Within HSE06, α-NiMoO4 [C2/m] is found to have a theoretical widest gap near the Fermi level of 4.179 eV, a theoretical gap between filled and empty levels of 4.179 eV and a largest spin moment on one atom of 1.728 μB. Experiment gives NiMoO4 (C2/m) a band gap of 2.2 eV and an ordered moment of 1.62 μB (for Ni, 1.5 K, neutron powder diffraction).
Within HSE06+D3(BJ), Ga6In2AsSe7 [#1] (close pair) is found to have a theoretical widest gap near the Fermi level of 0.629 eV and a theoretical gap between filled and empty levels of 0.625 eV.
Neutral antisite Hg on the Cd sublattice (site 4 of 5) in ZnHg2Cd5S8 [#1] (32-atom cell) was studied in r2SCAN+rVV10, where its theoretical widest gap near the Fermi level equals 1.000 eV and its theoretical gap between filled and empty levels equals 1.000 eV.
Within HSE06, ordered AgCl0.5Br0.5 [#122] is found to have a theoretical widest gap near the Fermi level of 2.565 eV and a theoretical gap between filled and empty levels of 2.565 eV.